Simulation summary

r2SCAN meta-GGA gives Na3Os2Sb5 in P-1 a mean atomic volume of 29 Å^3/atom. HSE06 hybrid DFT gives Y2FeMoO6 in P21/c, No. 14 a mean atomic volume of 12 Å^3/atom. r2SCAN meta-GGA gives WSi3 in P42/mnm, No. 136 a mean atomic volume of 17 Å^3/atom. r2SCAN meta-GGA predicts that Al6Ge in Fm-3m, No. 225 has a mean atomic volume of 18 Å^3/atom. r2SCAN meta-GGA predicts that FeGa4Al in I4/mcm, No. 140 has a mean atomic volume of 16 Å^3/atom. r2SCAN meta-GGA gives NiAl2ZrN4 in Pmn21, No. 31 a mean atomic volume of 12 Å^3/atom. r2SCAN+rVV10 predicts that YIF8 in P21, No. 4 has a mean atomic volume of 16 Å^3/atom. r2SCAN meta-GGA predicts that FeNiB in Fmmm, No. 69 has a mean atomic volume of 9 Å^3/atom. r2SCAN+U predicts that Cu2FeAlO5 in P-1, No. 2 has a mean atomic volume of 10 Å^3/atom. r2SCAN meta-GGA gives LuGa3 in I4/mmm, No. 139 a mean atomic volume of 19 Å^3/atom. Measurements on LuGa3 (Pm-3m) find a volume of 18.11 Å³/atom (diffraction). GGA-PBEsol predicts that Sr2FeGaAsO3 in P4/nmm has a mean atomic volume of 15 Å^3/atom. r2SCAN meta-GGA gives Ba3B2 in P4/mmm, No. 123 a mean atomic volume of 41 Å^3/atom. r2SCAN meta-GGA predicts that ZnPt3O4 in Cmmm, No. 65 has a mean atomic volume of 13 Å^3/atom. r2SCAN+rVV10 gives GaSbTe3 in C2/m, No. 12 (ISPIN = 1) a mean atomic volume of 34 Å^3/atom. r2SCAN meta-GGA gives Fe3CoB3 in Pmc21, No. 26 a mean atomic volume of 8 Å^3/atom. r2SCAN+U gives Ni2FeF7 in C2221, No. 20 a mean atomic volume of 11 Å^3/atom. r2SCAN+U predicts that GeVO(PO4) in P-1, No. 2 has a mean atomic volume of 12 Å^3/atom. r2SCAN+rVV10 gives Li2Y2Ge2Mo9O24 in R3m, No. 160 a mean atomic volume of 12 Å^3/atom. r2SCAN meta-GGA predicts that Bi2SnO6 in P312 has a mean atomic volume of 14 Å^3/atom. r2SCAN+rVV10 predicts that MgSc2TaS6 in C2/m has a mean atomic volume of 20 Å^3/atom. r2SCAN meta-GGA gives Ca2Fe3IrSi4 in P1, No. 1 a mean atomic volume of 16 Å^3/atom. r2SCAN meta-GGA gives BaMoSe4 in P4/nbm, No. 125 a mean atomic volume of 35 Å^3/atom. r2SCAN+rVV10 predicts that SiNH in Pmn21, No. 31 (ISPIN = 1) has a mean atomic volume of 11 Å^3/atom. r2SCAN+rVV10 predicts that HfO(NO3)2 in C2/c, No. 15 has a mean atomic volume of 13 Å^3/atom.